With HSE06 hybrid DFT, we obtain for YSc4AlN6 (Pm) (+2.4% shear strain between [001] and [010]) a calculated Eg^dir of 1.153 eV. Calculations on Sn3Si5 (P-43m) (+2.4% uniaxial strain along [111], other dimensions held) with MACE-MPA-0 (machine-learned potential) (remark: without LO-TO splitting) yield a maximum zone-center phonon frequency (no LO-TO splitting) of 354 cm^-1. Calculations on Fe2Pt3Ni3 (P-4m2) with PET-OMat-S (machine-learned potential) (remark: without LO-TO splitting) yield a maximum zone-center phonon frequency (no LO-TO splitting) of 243 cm^-1. Calculations on a 2D sheet of RuNiCl6 with DFT (PBEsol) yield an ionization potential of 6.3 eV. With DFT (PBEsol), we obtain for ZrCl4 (P2/c) (+1.5% shear strain between [010] and [001]) a calculated bandgap of 3.5 eV. Calculations on a 2D sheet of Nb3WS4Se4 (+2% uniaxial strain in its plane, at right angles to a shortest lattice vector) with DFT (PBE) (remark: doubtful) yield a workfunction of 5.5 eV. Calculations on cubic perovskite KNbO3 with MACE-MPA-0 (machine-learned potential) yield an energy relative to the R3m phase of 12.55 meV atom⁻¹. With DFT (PBEsol), we obtain for Fe3NiN (Pm-3m) (at 1.5 GPa) a cell parameter a of 3.705 angstrom, a volumetric mass density of 7.844 g cm⁻³, an average nearest-neighbor distance of 2.006 angstrom, a distance from nitrogen to the closest atom in its first coordination shell of 1.852 angstrom, a longest center-to-vertex distance in the N coordination polyhedron of 1.852 angstrom and a volumetric strain of -0.883 %. In experiments on Fe3NiN (cubic, Fe4N type, Pm-3m) at ambient pressure, a = 3.784 Å. With DFT (PBE), we obtain for Mg3Al2N4 (C2/c) (+1% biaxial strain in the (100) plane) a cell volume per atom of 11 Å3/atom. Calculations on LaFe7O12 (Im-3) with PBE+U yield a heat of formation of -1.9 eV/atom. Calculations on HfTiO4 (I-4m2) (+1.5% biaxial strain in the (001) plane) with DFT (PBE) (remark: without LO-TO splitting) yield a maximum zone-center phonon frequency (no LO-TO splitting) of 626 cm^-1. With Tersoff (force field), we obtain for wurtzite GaAs (P6_3mc) (+3.6% uniaxial strain along [0001]) a strain energy of 8.970 meV atom⁻¹ and a tension-positive uniaxial stress of 3.565 GPa. Calculations on a 2D sheet of PtSe2 with r2SCAN meta-GGA yield a calculated bandgap of 1.6 eV. With GW (G₀W₀@PBEsol), we obtain for rock-salt KBr a calculated Eg^dir of 7.044 eV. Experimentally, it has a band gap of 7.3 eV (300 K). With DFT (PBE), we obtain for TaAsCl (P-6m2) (P-6m2 order with 33% unlike pairs) a density of states N(E) averaged over approximately EF ± 0.4 eV of 0.476 states/eV per atom. With HSE06@PBE, we obtain for demicheleite-(I) (BiSI) (Pnma) (-1.5% uniaxial strain along [100]) a calculated bandgap of 2.5 eV. Measurements on unstrained BiSI (Pnma) find a band gap of 1.59 eV. Calculations on InGaAl2AsSb3 (Pm) (-2% uniaxial strain along [010]) with MACE-MPA-0 (machine-learned potential) yield a strain energy of 2.245 meV atom⁻¹ and a tension-positive uniaxial stress of -1.211 GPa. With DFT (PBEsol), we obtain for MnPtNi6 (P4/mmm) (on the lattice of MnCoNi6) a density of states N(E) averaged over approximately EF ± 0.2 eV of 1.565 states/eV per atom, a spin polarization near the Fermi level of -20.65 % and a largest atomic spin magnetic moment of 2.846 Bohr magnetons. With DFT (PBEsol), we obtain for In2PAs (P3m1) (+2% biaxial strain in the (0001) plane) a frequency of the lowest Γ-point optical mode (negative values denote imaginary frequencies) of 29.42 cm^-1. Calculations on Ti2SbP2 (P6_3/mmc) with SevenNet-l3i5 (machine-learned potential) (remark: doubtful: it includes the strain energy of another functional's geometry) yield a heat of formation of -0.5 eV/atom. Calculations on α-GaAsO4 (P3121) (+2% biaxial strain in the (0001) plane) with DFT (PBE) yield a cell parameter a of 5.217 angstrom, a c of 11.53 angstrom, a volumetric mass density of 3.824 g cm⁻³, an average nearest-neighbor distance of 1.741 angstrom, a distance from oxygen to the closest atom in its first coordination shell of 1.716 angstrom and a longest center-to-vertex distance in the O coordination polyhedron of 1.861 angstrom. Experiment gives unstrained GaAsO4 (hexagonal, P3121) a density of 4.2 g/cm³. Experiment gives unstrained GaAsO4 (α-quartz structure, P3121) a = 4.986, c = 11.375 Å (173 K, diffraction). With GW (G₀W₀@PBE), we obtain for LiAlZr2O6 (Pmm2) a calculated bandgap of 3.6 eV. With DFT (PBEsol), we obtain for Li2AgNbO4 (P-6m2) (at 8 GPa) a cell parameter a of 3.456 angstrom, a c of 8.902 angstrom, a volumetric mass density of 5.026 g cm⁻³, an average nearest-neighbor distance of 1.969 angstrom, a distance from oxygen to the closest atom in its first coordination shell of 1.884 angstrom and a longest center-to-vertex distance in the O coordination polyhedron of 2.059 angstrom. With DFT (PBEsol), we obtain for β-Ga2O3 (C2/m) (+1.5% biaxial strain in the (001) plane) a calculated bandgap of 2.0 eV. In experiments on unstrained Ga2O3 (β, C2/m), the band gap is 4.8 eV (298 K). Calculations on SnGeTe2 (Cm) with DFT (PBEsol) yield a calculated Eg^dir of 0.240 eV. With revPBE+D3(BJ), we obtain for AgO4I (I-42m) a calculated Eg^dir of 0.887 eV. Calculations on Pd4GeTi (P-6m2) with DFT (PBEsol) yield a cell parameter a of 4.343 angstrom, a c of 5.425 angstrom, a volumetric mass density of 10.24 g cm⁻³, an average nearest-neighbor distance of 2.558 angstrom, a distance from titanium to the closest atom in its first coordination shell of 2.507 angstrom and a longest center-to-vertex distance in the Ti coordination polyhedron of 2.838 angstrom. Calculations on VAsCl (Amm2) (-2.4% uniaxial strain along [001], other dimensions held) with PBE+D3(BJ) yield a density of states N(E) averaged over approximately EF ± 0.4 eV of 0.670 states/eV per atom, a largest atomic spin magnetic moment of 1.205 Bohr magnetons, a strain energy of 4.170 meV atom⁻¹ and a tension-positive uniaxial stress of -3.282 GPa. With PET-MAD-S 1.6 (machine-learned potential), we obtain for ZrNiAl (P-62m) (+2% biaxial strain in the (11-20) plane, other dimensions held) a strain energy of 11.44 meV atom⁻¹ and an average in-plane normal stress (+ tensile, − compressive) of 5.581 GPa. Calculations on La2CuAl (P4/mmm) with DFT (PBE) yield a density of states N(E) averaged over approximately EF ± 0.2 eV of 0.872 states/eV per atom and a mean Fermi speed of 3.208 10⁵ m/s. Calculations on AlBN2 (P3m1) with PET-MAD-S 1.6 (machine-learned potential) yield a cell volume per atom of 8 Å3/atom. With r2SCAN meta-GGA, we obtain for TaNb4N5 (P-6m2) (-1% uniaxial strain along [11-20]) a density of states N(E) averaged over approximately EF ± 0.2 eV of 0.064 states/eV per atom, a strain energy of 1.874 meV atom⁻¹ and a tension-positive uniaxial stress of -5.462 GPa.